Relaxed structures from a DFT study of Na on Si's site in GeSi (F-43m); ordered model, neutral

They can include metastable forms, forms that only their symmetry keeps from distorting, and reference structures, such as a clean host or a free molecule. Many lattices were held, and may come from another functional.

A supercell with the defect (32 Ge, 1 Na and 31 Si atoms, net moment 1 μB), relaxed in r2SCAN:
64
Lattice="0 11.1066 0 -11.1066 0 0 0 0 11.1066" pbc="T T T"
Ge -11.098 5.566 0.002
Ge -5.551 11.095 0.008
Si -4.17 1.394 1.382
Na -9.777 1.901 1.405
Si -6.903 4.2 1.389
Si -1.438 4.207 1.37
Si -9.721 6.965 1.383
Si -4.173 6.992 1.381
Si -6.963 9.735 1.403
Si -1.377 9.73 1.36
Ge -8.345 0.007 2.756
Ge -5.562 2.765 2.779
Ge -8.34 5.566 2.759
Ge -2.814 5.601 2.773
Ge -5.567 8.347 2.771
Ge -0.004 8.351 2.772
Ge -2.788 11.095 2.753
Ge -0.338 3.079 3.108
Si -6.958 1.356 4.145
Si -9.698 9.735 4.14
Si -1.438 1.345 4.205
Si -9.707 4.207 4.206
Si -4.172 4.169 4.151
Si -6.949 6.95 4.156
Si -1.388 6.955 4.156
Si -4.177 9.726 4.161
Ge -8.324 2.762 5.545
Ge -5.56 5.559 5.545
Ge -8.334 8.345 5.539
Ge -2.781 8.34 5.547
Ge -5.552 0.014 5.552
Ge -2.801 2.791 5.568
Ge -0.006 5.599 5.58
Ge -11.093 11.095 5.555
Si -9.722 1.394 6.937
Si -4.172 1.39 6.936
Si -6.953 4.17 6.933
Si -1.384 4.168 6.939
Si -4.168 6.946 6.936
Si -9.721 6.991 6.937
Si -6.943 9.725 6.927
Si -1.394 9.726 6.943
Ge -2.789 0.014 8.316
Ge -5.539 2.791 8.306
Ge -0.01 2.765 8.33
Ge -8.332 5.597 8.295
Ge -2.778 5.557 8.327
Ge -5.557 8.339 8.323
Ge -0.005 8.344 8.331
Ge -8.347 11.096 8.317
Si -6.902 1.35 9.669
Si -1.381 1.356 9.722
Si -9.726 4.2 9.672
Si -4.166 4.169 9.72
Si -1.389 6.948 9.716
Si -6.948 6.954 9.715
Si -9.74 9.73 9.725
Si -4.161 9.725 9.71
Ge -8.049 3.022 10.819
Ge -2.777 2.762 11.093
Ge -5.528 5.596 11.099
Ge -8.332 8.349 11.1
Ge -2.775 8.343 11.099
Ge 0 11.097 11.099

A supercell with the defect (32 Ge, 1 Na and 31 Si atoms, net moment 1 μB), relaxed in r2SCAN:
64
Lattice="0 11.1066 0 -11.1066 0 0 0 0 11.1066" pbc="T T T"
Ge -2.787 2.78 0.016
Ge -5.528 5.597 0.015
Ge -0.023 5.561 0.031
Ge -8.345 8.338 0.016
Ge -2.787 8.338 0.012
Ge -5.565 11.101 0.031
Na -9.438 1.702 1.086
Si -4.174 1.391 1.404
Si -6.894 4.231 1.437
Si -1.411 4.165 1.419
Si -9.734 6.952 1.404
Si -4.158 6.968 1.399
Si -6.962 9.715 1.42
Si -1.414 9.712 1.404
Ge -2.789 0.004 2.792
Ge -5.564 2.764 2.8
Ge -8.361 5.561 2.801
Ge -2.799 5.572 2.791
Ge -5.555 8.328 2.791
Ge -0.015 8.337 2.792
Ge -0.082 2.82 2.861
Ge -8.312 11.05 2.853
Si -6.962 1.376 4.187
Si -1.412 1.393 4.19
Si -9.748 4.165 4.19
Si -4.177 4.168 4.177
Si -6.958 6.948 4.178
Si -1.402 6.946 4.179
Si -9.731 9.715 4.187
Si -4.18 9.724 4.179
Ge -5.554 0.005 5.574
Ge -0.014 0.003 5.565
Ge -8.344 2.78 5.564
Ge -2.786 2.784 5.564
Ge -5.568 5.557 5.566
Ge -0.014 5.572 5.575
Ge -8.342 8.34 5.563
Ge -2.789 8.336 5.566
Si -4.157 1.397 6.933
Si -9.729 6.969 6.933
Si -9.734 1.391 6.95
Si -6.958 4.167 6.954
Si -1.4 4.168 6.955
Si -4.179 6.947 6.956
Si -6.958 9.725 6.954
Si -1.401 9.724 6.956
Ge -2.798 0.004 8.33
Ge -5.527 2.781 8.304
Ge -0.022 2.765 8.341
Ge -8.345 5.598 8.304
Ge -2.789 5.557 8.345
Ge -5.568 8.336 8.345
Ge -0.014 8.327 8.33
Ge -8.361 11.102 8.341
Si -6.893 1.359 9.671
Si -1.412 1.376 9.737
Si -9.764 4.232 9.671
Si -4.177 4.167 9.735
Si -6.958 6.948 9.735
Si -1.401 6.948 9.735
Si -9.749 9.713 9.737
Si -4.177 9.725 9.734
Ge -7.888 3.235 10.666
Ge -0.087 11.038 11.081

A supercell with the defect (32 Ge, 1 Na and 31 Si atoms, net moment 1 μB), relaxed in HSE06:
64
Lattice="0 11.0927 0 -11.0927 0 0 0 0 11.0927" pbc="T T T"
Ge -2.773 2.77 0.004
Ge -0.013 5.547 0.021
Ge -5.507 5.586 0.006
Ge -8.323 8.32 0.004
Ge -2.77 8.323 -0.001
Ge -5.547 11.08 0.021
Na -9.377 1.72 1.052
Si -4.158 1.382 1.392
Si -1.399 4.15 1.407
Si -6.871 4.222 1.427
Si -9.711 6.936 1.392
Si -4.138 6.955 1.386
Si -6.944 9.694 1.407
Si -1.402 9.691 1.395
Ge -5.547 2.752 2.786
Ge -0.068 2.797 2.842
Ge -8.341 5.547 2.786
Ge -2.783 5.556 2.776
Ge -5.537 8.31 2.776
Ge -0.005 8.316 2.779
Ge -8.298 11.027 2.839
Ge -2.777 11.088 2.779
Si -6.944 1.366 4.172
Si -1.402 1.379 4.175
Si -9.726 4.15 4.173
Si -4.163 4.155 4.161
Si -6.938 6.93 4.161
Si -1.391 6.927 4.164
Si -9.714 9.692 4.174
Si -4.166 9.702 4.164
Ge -8.323 2.77 5.547
Ge -2.769 2.774 5.543
Ge -5.55 5.543 5.549
Ge -8.319 8.324 5.542
Ge -2.775 8.318 5.548
Ge -0.003 5.557 5.557
Ge -5.537 11.09 5.556
Ge -0.005 11.088 5.55
Si -9.711 1.382 6.931
Si -4.138 1.388 6.911
Si -6.939 4.153 6.936
Si -1.388 4.155 6.936
Si -4.163 6.93 6.937
Si -9.705 6.956 6.911
Si -6.938 9.705 6.936
Si -1.391 9.702 6.939
Ge -5.507 2.768 8.281
Ge -0.013 2.752 8.32
Ge -2.775 5.543 8.324
Ge -8.324 5.586 8.28
Ge -5.551 8.318 8.324
Ge -0.003 8.31 8.31
Ge -8.341 11.08 8.319
Ge -2.783 11.09 8.31
Si -6.871 1.347 9.644
Si -9.746 4.223 9.644
Si -1.399 1.367 9.716
Si -4.163 4.153 9.713
Si -6.939 6.93 9.713
Si -1.388 6.93 9.712
Si -9.726 9.694 9.716
Si -4.163 9.705 9.712
Ge -7.832 3.261 10.606
Ge -0.069 11.024 11.069

A supercell with the defect (32 Ge, 1 Na and 31 Si atoms, net moment 1 μB), relaxed in PBEsol:
64
Lattice="0 11.1205 0 -11.1205 0 0 0 0 11.1205" pbc="T T T"
Ge -2.809 2.789 0.02
Ge -0.028 5.548 0.028
Ge -8.332 8.312 0.02
Ge -5.573 11.093 0.028
Ge -5.529 5.592 0.063
Na -9.233 1.887 0.778
Si -4.186 1.38 1.407
Si -6.921 4.2 1.449
Si -1.413 4.156 1.43
Si -9.741 6.935 1.407
Si -4.127 6.994 1.407
Si -6.965 9.708 1.43
Si -1.415 9.706 1.456
Ge -2.805 0.002 2.813
Ge -0.014 2.717 2.751
Ge -5.572 2.765 2.812
Ge -8.356 5.549 2.811
Ge -2.802 5.572 2.809
Ge -11.119 8.316 2.813
Ge -5.549 8.319 2.809
Ge -8.404 11.107 2.751
Si -6.991 1.36 4.164
Si -1.379 1.389 4.168
Si -9.76 4.129 4.163
Si -4.186 4.162 4.188
Si -6.959 6.935 4.189
Si -1.404 6.939 4.194
Si -9.731 9.742 4.168
Si -4.182 9.717 4.194
Ge -2.752 2.793 5.537
Ge -8.329 8.369 5.538
Ge -8.349 2.772 5.564
Ge -5.583 5.538 5.594
Ge -0.017 5.559 5.571
Ge -2.792 8.329 5.586
Ge -5.562 11.104 5.571
Ge -0.003 11.117 5.567
Si -4.121 1.393 6.903
Si -9.728 7 6.903
Si -9.738 1.383 6.958
Si -6.974 4.147 6.994
Si -1.399 4.164 6.968
Si -4.183 6.938 6.974
Si -6.957 9.722 6.968
Si -1.389 9.732 6.962
Ge -5.525 2.727 8.304
Ge -0.007 2.776 8.345
Ge -8.395 5.595 8.305
Ge -0.022 8.328 8.337
Ge -8.345 11.114 8.345
Ge -2.793 11.099 8.337
Ge -2.803 5.539 8.37
Ge -5.582 8.318 8.37
Si -6.909 1.343 9.706
Si -9.778 4.212 9.706
Si -1.393 6.937 9.749
Si -4.184 9.728 9.749
Si -1.401 1.408 9.759
Si -4.221 4.156 9.75
Si -6.965 6.9 9.75
Si -9.713 9.72 9.759
Ge -7.601 3.52 10.39
Ge -2.766 8.355 11.109
Ge -0.116 11.005 11.096
